First-principles data

Calculations on a neutral boron interstitial (B_i) in Cr2S3 (R-3) (supercell of 30 atoms) with DFT (PBE) yield a largest on-site spin moment of 2.939 μB.
Calculations on Zn6Eu3AsP5 (P31m) with DFT (PBEsol) yield a largest on-site spin moment of 6.680 μB and a mixing enthalpy with respect to P-3m1 EuZn2P2 and P-3m1 EuZn2As2 of 2.155 meV/atom.
With rev-vdW-DF2, we obtain for brucite-type H2FeO2 a largest on-site spin moment of 3.601 μB. Experimentally, it has an ordered moment of 3.5 μB (for Fe, 10 K, neutron powder diffraction).
With DFT (PBE), we obtain for Ti2MnMgO6 (R3) a largest on-site spin moment of 4.320 μB.
Calculations on CrNaS2(11-20) surface (P-3m1) (7.0 Å thick film) with DFT (PBEsol) yield a largest on-site spin moment of 2.737 μB.
With r2SCAN meta-GGA, we obtain for YGdGe2(010) surface (Amm2) (4.3 Å thick film) a largest on-site spin moment of 7.281 μB.
Calculations on perovskite MnRbF3 (Pm-3m) with DFT-LDA yield a largest on-site spin moment of 4.782 μB.
Calculations on a neutral nitrogen interstitial (N_i) in Si4N4SeO (Cm) (supercell of 30 atoms) with DFT (PBEsol) (remark: doubtful) yield a largest on-site spin moment of 0.506 μB.
With vdW-DF-C09, we obtain for VAl3O6 (R3) a largest on-site spin moment of 1.786 μB.
Calculations on HfMnO3 (R3c) with WC yield a largest on-site spin moment of 4.261 μB.
With DFT (PBEsol), we obtain for NiVSi(110) surface (F-43m) (9.6 Å thick film) a largest on-site spin moment of 0.000 μB.
Calculations on iron replacing tin (Fe_Sn) in SnHfS2Se2 (P3m1) (1 out of 4) with DFT-LDA yield a largest on-site spin moment of 1.784 μB.
With rev-vdW-DF2, we obtain for indium replacing molybdenum (In_Mo) (next to 6 S) in Mo3TaS5Se3 (P3m1) (11.1% In doping) (remark: doubtful) a largest on-site spin moment of 0.051 μB.
Calculations on MnNaO2 (P-1) with DFT (PBE) yield a largest on-site spin moment of 3.724 μB. In the lab, MnNaO2 (P-1) shows an ordered moment of 2.92 μB (for Mn, neutron powder diffraction).
With DFT (PBE), we obtain for pyrophanite (TiMnO3) a largest on-site spin moment of 4.306 μB. In experiments on it, the ordered moment is 4.6 μB (for Mn, neutron diffraction).
Calculations on ZnMnOTe(11-20) surface (P3m1) (5.9 Å thick film) with LDA+U yield a largest on-site spin moment of 4.488 μB.
With revPBE, we obtain for Mn3O4 (I41/amd) (remark: not the ground state) a largest on-site spin moment of 4.517 μB. Measurements on it find an ordered moment of 4.2 μB (give or take 0.1, for Mn²⁺ on the tetrahedral site, the largest, at 10 K, by neutron diffraction, on a powder of the natural mineral).
With revPBE+D3(BJ), we obtain for phosphorus replacing selenium (P_Se) in ordered AlSe0.5S0.5 (P-6m2) (12.5% P doping) a largest on-site spin moment of 0.123 μB.
With WC, we obtain for the (010) surface of Li2CuO2 (Immm) (7.4 Å film) a largest on-site spin moment of 0.569 μB.
Calculations on CuNi (P-6m2) with DFT (PBE) yield a largest on-site spin moment of 0.126 μB.
Calculations on N substituting for O (site 3 of 3) in SrHfO3 (Cmcm) (8.33% N) with r2SCAN meta-GGA (remark: doubtful) yield a largest on-site spin moment of 0.540 μB.
Calculations on a sheet of alpha-MoCl3 (C2/m) (2 layers) with DFT (PBEsol) yield a largest on-site spin moment of 0.756 μB.
Calculations on a nanosheet of GeCrTe3 with DFT (PBEsol) yield a largest on-site spin moment of 2.986 μB.
Calculations on a nanosheet of CdCl2-type NiI2 (2 ML) with LDA (VWN) (remark: not the ground state) yield a largest on-site spin moment of 1.149 μB.
With DFT (PBE), we obtain for Cd2Mn3Te5 (R3m) (remark: not the ground state) a largest on-site spin moment of 4.542 μB.
Calculations on ZnCo5O8 (F-43m) with PBE+U yield a largest on-site spin moment of 2.913 μB.
With r²SCAN+rVV10, we obtain for Ni3TeO6 (R3) (remark: not the ground state) a largest on-site spin moment of 1.653 μB. When it is measured, the ordered moment is 2.03 μB (for Ni, neutron powder diffraction).
Calculations on Sr2MnSnO6 (P-3m1) with r2SCAN meta-GGA yield a largest on-site spin moment of 2.879 μB.
Calculations on Pd2EuSi2 (I4/mmm) with DFT (PBEsol) yield a largest on-site spin moment of 6.415 μB.
With r2SCAN meta-GGA, we obtain for nitrogen replacing oxygen (N_O) (site 3 of 4) in ScLaSi2O7 (C2) (14.3% N doping) (remark: doubtful) a largest on-site spin moment of 0.575 μB.
With DFT (PBE), we obtain for Mo2FeAgO8 (P2) (remark: not the ground state) a largest on-site spin moment of 3.589 μB.
Calculations on NbNiO4(001) surface (P2/c) (7.5 Å thick film) with DFT (PBEsol) yield a largest on-site spin moment of 0.692 μB.